First-principles data

ordered K1.5Na0.5S (P-4m2) | PBEsol (remark: doubtful: two programs disagree under PBEsol) | direction-averaged hole mass m_h (harmonic mean) 3.137 m_0
Cu2PtIn (I4/mmm) | r2SCAN (remark: doubtful) | bare c-axis plasma frequency ω_p,c 8.168 eV
Ni2In-type MnCoGe, -1.5% axial strain in the [11-20] direction | r2SCAN | mean atomic volume 12.7 Å^3/atom
MnRh2Ga (Fm-3m), -1.5% axial strain in the [001] direction | HSE06 | mean atomic volume 13.8 Å^3/atom
NbRuSi (P-6m2) | BLYP | theoretical energy band gap 0.00 eV [measured: NbRuSi (TiFeSi type, oI36, Ima2): band gap = 0 eV (a metal, no gap)]
ordered Zr0.5Ti0.5CoCuIn (P-4m2), +1.6% (110) biaxial strain | r2SCAN (remark: without LO-TO splitting) | top zone-centre optical mode 243 1/cm
B1 magnesium oxide, -0.8% axial strain in the [110] direction | r2SCAN | lowest Γ-point phonon frequency excluding acoustic modes (imaginary reported as negative) 389.6 1/cm
Cu4SnSiS6 (Cm), -3.6% biaxial strain in the (001) plane | HSE06 | theoretical min. direct gap 1.498 eV | strain-induced change in total energy 22.05 meV per atom | average of the two in-plane principal stresses (tension taken as positive) -5.312 GPa [measured: unstrained Cu2Sn0.5Si0.5S3 (alloy, Cc): band gap = 1.4 eV]